First-principles data

1. CdHg2SSe2 in Cmc2_1: HISS calculated band-gap energy 0.97 eV
2. Na2PtS2 in Immm, (010) surface, 13.2 Å film: hybrid DFT (HSE06) calculated band-gap energy 1.55 eV
3. tungsten dioxydichloride (WO2Cl2) in Cc: hybrid DFT (HSE06) calculated band-gap energy 3.21 eV; vs measured: band gap 2.8 eV (UV-vis diffuse reflectance)
4. Ni2Al5 in C2/c: HSE03 calculated band-gap energy 0.00 eV
5. RbMnVCl6 (11-20) in P312, 9.5 Å slab: hybrid DFT (HSE06) (remark: doubtful: the cells may differ in a second way, such as a distortion that only some of them made, so their differences needn't come from the stated change) calculated band-gap energy 2.33 eV
6. Na3Ba3As2Bi in P-62m: hybrid DFT (HSE06) calculated band-gap energy 1.26 eV
7. Sc3As2S in P-3m1, (10-10) surface, 16.3 Å film: optPBE-vdW calculated band-gap energy 0.00 eV
8. ScTe3 in Cmcm, sheet, 1 layer: N12-SX calculated band-gap energy 0.00 eV